| Crystal | Space group | Case | Theory | Remark | Result | experiment |
|---|---|---|---|---|---|---|
| B2 VRu | Pm-3m | -3% biaxial strain in the (111) plane | HSE06 | - | volume 12.8 A^3/atom | unstrained VRu (Pm-3m): volume 13.37 Å³/atom (diffraction) |
| tin lead oxide SnPb3O6 | R3 | - | PBEsol | - | transverse acoustic velocity v_T in polycrystalline form 1.397 km s⁻¹; Debye temperature from elastic constants 176.8 K | - |
| indium gallium aluminum arsenide InGa2AlAs4 | Amm2 | -3% uniaxial strain along [100] | LDA | - | strain energy per atom 7.319 meV/atom; uniaxial tensile stress (negative in compression) -3.347 GPa | - |
| chalcopyrite CuSe2Tl | - | - | PET-OMat-S (machine-learned potential) | - | E_form -0.23 eV atom⁻¹ | formation enthalpy -98 kJ/mol (at 298 K, by electromotive force measurements) |
| Br6Cu2Te | R-3 | +2.4% uniaxial strain along [1-100] | HSE06+D3 | doubtful: the cell may not be fully relaxed | cell parameter along the c axis 19.68 angstrom; ρ 4.512 g/cm3; avg. transverse strain ε_T -1.258 % | - |
| CaLaPdZn2 intermetallic | Imm2 | +2.4% biaxial strain in the (100) plane | SevenNet-l3i5 (machine-learned potential) | without LO-TO splitting | highest phonon wavenumber at q = 0 (without LO–TO splitting) 199 cm^-1 | - |
| Ba4ClHN2 | R-3m | on the lattice of Sr4N2HCl | r2SCAN+D3(BJ)-ATM | doubtful | direction-averaged optical dielectric constant 6.094; direction-averaged n(0) 2.469 | - |
| Ge2O8TiZr | Imm2 | on the lattice of Hf2ZrTiO8 | r2SCAN | - | calculated VBM–CBM gap 1.50 eV | - |
| AsHNa2 | I4mm | - | PET-OMAD-S (machine-learned potential) | - | softest optical mode frequency at q = 0 (negative if unstable) 99.63 cm^-1 | - |
| Zr4C2AsSe | P-6m2 | - | AM05 | doubtful: it includes the strain energy of another functional's geometry | E_form -1.19 eV atom⁻¹ | - |
| sodium tin bromide NaSnBr3 | Cmc21 | - | r2SCAN+rVV10 | - | softest optical mode frequency at q = 0 (negative if unstable) 30.08 cm^-1 | - |
| BrCs2F | R-3m | - | LDA | - | calculated VBM–CBM gap 3.95 eV | - |
| RaPdO3 | P63mc | - | TM | - | hole effective mass m_h* harmonically averaged over directions 1.810 mₑ | - |
| Mg2SSe3Zn2 | P3m1 | - | r2SCAN | - | volume 23.6 A^3/atom | - |
| Sr4Au4InAg3 intermetallic | P1 | - | r2SCAN | - | N(E) within ~0.4 eV of E_F 0.436 states/eV per atom; G_VRH 18.41 GPa; Hill-averaged Young's modulus 49.65 GPa; frequency of the highest optical mode at Γ in the computed cell 147.8 cm^-1; ΔE_mix vs. C2/m SrAuAg and C2/m SrAuIn 12.48 meV/atom; isotropic Poisson ratio (VRH) 0.349 | - |
| As2BiIn4N | I-4 | - | r2SCAN | - | softest optical mode frequency at q = 0 (negative if unstable) 44.44 cm^-1 | - |